DFT results

## orthorhombic LaO3Y (Pnma), under 6 GPa
r²SCAN results
unit-cell edge length a: 6.030 Å
cell parameter along the b axis: 8.377 Å
c lattice constant: 5.819 Å
density ρ: 6.232 g cm⁻³
⟨dNN⟩: 2.249 Å
shortest bond length from La to its first coordination sphere: 2.340 Å
measured: LaO3Y (orthorhombic perovskite, Pnma): a = 5.89, b = 6.086, c = 8.511 Å (Pbnm setting, on the paper's own axes)

## AuI2In (C2/m)
r²SCAN results
unit-cell edge length a: 10.64 Å
cell parameter along the b axis: 6.165 Å
c lattice constant: 5.871 Å
density ρ: 5.831 g cm⁻³
⟨dNN⟩: 2.683 Å
conventional unit cell angle β: 123.2 °

## HfSe2Te2Zr (Pm)
r2SCAN+D3(BJ) results
unit-cell edge length a: 6.497 Å
cell parameter along the b axis: 3.875 Å
c lattice constant: 6.708 Å
density ρ: 6.715 g cm⁻³
⟨dNN⟩: 2.740 Å
conventional unit cell angle β: 90.00 °

## OPoSr2 (P4/nmm)
r²SCAN results
unit-cell edge length a: 4.839 Å
c lattice constant: 9.654 Å
density ρ: 5.881 g cm⁻³
⟨dNN⟩: 2.674 Å
shortest bond length from Po to its first coordination sphere: 3.425 Å
maximum distance from Po to its first-shell neighbors: 4.071 Å